NaLiI6O16 (P-4), +1.6% biaxial strain parallel to (100); DFT-PBE; c: 6.126 Å
Pb2HfRuO6 (I4/m), +1.2% biaxial strain in the (110) plane; DFT-PBEsol; c: 8.169 Å; D_calc: 10.04 g cm⁻³; mean distance to the closest neighbouring atom: 2.121 Å; shortest Hf nearest-neighbour distance: 2.044 Å; first-shell Hf bond distance (max.): 2.084 Å; out-of-plane strain ε⊥ for the (110) orientation: -0.744 %
Hf2SnSiO8 (I-4m2), -2% biaxial strain parallel to (100); DFT-PBE; c: 6.289 Å; D_calc: 7.372 g cm⁻³; mean distance to the closest neighbouring atom: 1.831 Å; shortest Hf nearest-neighbour distance: 2.033 Å; first-shell Hf bond distance (max.): 2.227 Å; out-of-plane strain ε⊥ for the (100) orientation: 1.453 %
GaAl2N3 (P3m1), +1.5% biaxial strain parallel to (10-10); DFT-PBEsol; c: 7.765 Å; D_calc: 4.170 g cm⁻³; mean distance to the closest neighbouring atom: 1.913 Å; shortest N nearest-neighbour distance: 1.907 Å; first-shell N bond distance (max.): 1.976 Å; out-of-plane strain ε⊥ for the (10-10) orientation: -0.925 %
BiAlO2Te (I4mm); DFT (LDA) (remark: doubtful); c: 12.53 Å
FeBC (P63mc); DFT-PBE (remark: doubtful); c: 7.522 Å; Fe-site bond length averaged over the 14 nearest neighbours: 2.456 Å
ordered HgSe0.8Te0.2 (I-4m2), +0.5% uniaxial deformation along [100]; DFT-PBEsol; c: 30.77 Å; D_calc: 7.971 g cm⁻³; mean distance to the closest neighbouring atom: 2.683 Å; shortest Se nearest-neighbour distance: 2.668 Å; first-shell Se bond distance (max.): 2.677 Å; mean strain normal to the load axis: -0.186 %
GaAl2 (I4/mmm), -1.6% uniaxial deformation along [100]; DFT-PBEsol (remark: doubtful: the k-mesh, or the interpolation on it, may be too coarse); c: 11.73 Å; D_calc: 4.145 g cm⁻³; mean distance to the closest neighbouring atom: 2.827 Å; shortest Ga nearest-neighbour distance: 2.846 Å; first-shell Ga bond distance (max.): 2.935 Å; mean strain normal to the load axis: 0.488 %
Mg4SiGe (P4/mmm), -1.5% uniaxial strain along [100]; DFT-PBE; c: 6.399 Å; D_calc: 2.548 g cm⁻³; mean distance to the closest neighbouring atom: 2.744 Å; shortest Ge nearest-neighbour distance: 2.750 Å; first-shell Ge bond distance (max.): 2.775 Å; mean strain normal to the load axis: 0.276 %
CdTe (P6222); DFT-PBEsol (remark: doubtful); c: 10.27 Å
high tridymite (SiO2), +1.2% uniaxial deformation along [11-20]; DFT (r2SCAN); c: 8.521 Å; D_calc: 1.960 g cm⁻³; mean distance to the closest neighbouring atom: 1.604 Å; shortest O nearest-neighbour distance: 1.603 Å; first-shell O bond distance (max.): 1.607 Å; mean strain normal to the load axis: -0.398 %; vs experiment: unstrained SiO2 (high tridymite, P63/mmc): density = 2.2 g/cm³ (high-temperature form); unstrained SiO2 (α-tridymite, P63/mmc): a = 5.01, c = 8.18 Å (hexagonal cell)
Ni3ISn2N (R3m), -1% uniaxial strain along [1-100]; DFT-PBEsol; c: 12.36 Å; D_calc: 7.748 g cm⁻³; mean distance to the closest neighbouring atom: 2.096 Å; shortest Sn nearest-neighbour distance: 2.258 Å; first-shell Sn bond distance (max.): 2.723 Å; mean strain normal to the load axis: 0.341 %
InGa2AlO6 (R3), +3% uniaxial deformation along [1-100]; DFT-PBEsol; c: 13.56 Å; D_calc: 6.100 g cm⁻³; mean distance to the closest neighbouring atom: 1.936 Å; shortest In nearest-neighbour distance: 2.080 Å; first-shell In bond distance (max.): 2.316 Å; mean strain normal to the load axis: -0.909 %
ordered AlSe0.5S0.5 (R3m); PBE+D3(BJ) (remark: doubtful); c: 23.98 Å
NaNbO3 (R3m), +3.6% biaxial strain parallel to (11-20); DFT-PBE; c: 7.223 Å; D_calc: 4.068 g cm⁻³; mean distance to the closest neighbouring atom: 2.003 Å; shortest Na nearest-neighbour distance: 2.502 Å; first-shell Na bond distance (max.): 2.584 Å; out-of-plane strain ε⊥ for the (11-20) orientation: -2.429 %; vs experiment: unstrained NaNbO3 (orthorhombic, Pbcm): density = 4.55 g/cm³
Ba2HgCuO4 (P4/mmm), +1.6% biaxial strain parallel to (100); DFT-PBEsol; c: 9.780 Å; D_calc: 6.789 g cm⁻³; mean distance to the closest neighbouring atom: 2.151 Å; shortest Hg nearest-neighbour distance: 1.997 Å; first-shell Hg bond distance (max.): 1.997 Å; out-of-plane strain ε⊥ for the (100) orientation: -0.990 %; vs experiment: unstrained Ba2HgCuO4 (1201, P4/mmm): a = 3.883, c = 9.536 Å (powder XRD)
NaLiTa2O6 (R3), -3% uniaxial strain along [11-20]; DFT-PBE; c: 14.01 Å; D_calc: 7.053 g cm⁻³; mean distance to the closest neighbouring atom: 1.980 Å; shortest O nearest-neighbour distance: 1.913 Å; first-shell O bond distance (max.): 2.288 Å; mean strain normal to the load axis: 0.660 %
RbCuScN2 (P-4m2), +3% uniaxial deformation along [100]; DFT-PBE; c: 6.405 Å; D_calc: 3.811 g cm⁻³; mean distance to the closest neighbouring atom: 2.251 Å; shortest N nearest-neighbour distance: 2.030 Å; first-shell N bond distance (max.): 2.193 Å; mean strain normal to the load axis: -1.052 %
Pt2Bi (P4/nmm), -0.5% biaxial strain parallel to (100); DFT-PBE; c: 7.423 Å; D_calc: 16.56 g cm⁻³; mean distance to the closest neighbouring atom: 2.829 Å; shortest Pt nearest-neighbour distance: 2.787 Å; first-shell Pt bond distance (max.): 2.937 Å; out-of-plane strain ε⊥ for the (100) orientation: 0.865 %
Sr2In2AlPb (P3m1); DFT-PBE (remark: doubtful); c: 8.610 Å
RbC8 (P6/mmm), +1.5% biaxial strain in the (0001) plane; DFT-PBE (remark: doubtful); c: 5.726 Å
TiBiFe2O6 (R3), +2.4% uniaxial deformation along [1-100]; DFT-PBEsol (remark: not the ground state); c: 14.07 Å; D_calc: 6.693 g cm⁻³; mean distance to the closest neighbouring atom: 1.977 Å; shortest Fe nearest-neighbour distance: 1.940 Å; mean strain normal to the load axis: -0.920 %
rutile SnO2, -0.75% uniaxial deformation along [100]; DFT-PBEsol; c: 3.209 Å; D_calc: 6.898 g cm⁻³; mean distance to the closest neighbouring atom: 2.060 Å; shortest O nearest-neighbour distance: 2.060 Å; first-shell O bond distance (max.): 2.067 Å; mean strain normal to the load axis: 0.287 %; vs experiment: unstrained SnO2 (P42/mnm): a = 4.72, c = 3.18 Å (powder, room-temperature XRD); unstrained SnO2 (tetragonal, P42/mnm): density = 6950 kg/m³ (293 K)
KLaTe2 (R-3m), +3% uniaxial strain along [1-100]; DFT-PBE; c: 24.42 Å; D_calc: 4.473 g cm⁻³; mean distance to the closest neighbouring atom: 3.340 Å; shortest K nearest-neighbour distance: 3.598 Å; first-shell K bond distance (max.): 3.627 Å; mean strain normal to the load axis: -0.828 %; vs experiment: unstrained KLaTe2 (R-3m): a = 4.666, c = 24.411 Å (diffraction)